First-principles data

Calculations on LiGe2N3 in #36 with HSE06+D3(BJ) yield a calculated bandgap energy of 4.42 eV. Experiment gives it an optical gap of 3.9 eV (at room temperature, by diffuse reflectance, on a powder).
With PET-MAD-S 1.6 (machine-learned potential), we obtain for the (10-11) facet of epsilon-In2S3 (slab thickness = 8.2 Å) a surface energy of 0.13 J/m2.